pseudobrookite Ga$_2$TiO$_5$ by vdW-DF3-opt2 → hole effective mass m$_h$* harmonically averaged over directions 1.295 m0
LuCuBi2 (P4/nmm) by HSE06 → calculated bandgap energy 0.00 eV
AlSCl (R3m) by GLLB-SC → calculated bandgap energy 6.60 eV
NbPtS$_2$Se$_2$ (#6), at p = 4 GPa by TPSS → average DOS within approximately ±0.2 eV of the Fermi level 0.459 states/eV per atom
Ni$_2$Se$_3$ (#148) by r2SCAN → lattice constant a 6.199 Å, c-axis lattice parameter 15.67 Å, calculated density 6.769 g/cm³, mean nearest-neighbour (NN) spacing 2.408 Å
ZrWN$_2$ (#174), biaxial ε$_∥$ = -3%, (0001) plane by r2SCAN (remark: doubtful) → strain energy 42.66 meV atom⁻¹
ordered ZrGa$_{0.75}$Al$_{0.25}$ (#25) by r2SCAN+SOC → average DOS within approximately ±0.2 eV of the Fermi level 0.587 states/eV per atom
C$_{14}$H$_6$Br$_2$O$_2$ (#2), at p = 4 GPa by PET-OMat-S+D3(BJ) (machine-learned potential) → volume per atom 9.7 Å^3/atom; vs experimental value: C14H6Br2O2 (P-1) at ambient pressure: volume = 11.91 Å³/atom (100 K, diffraction)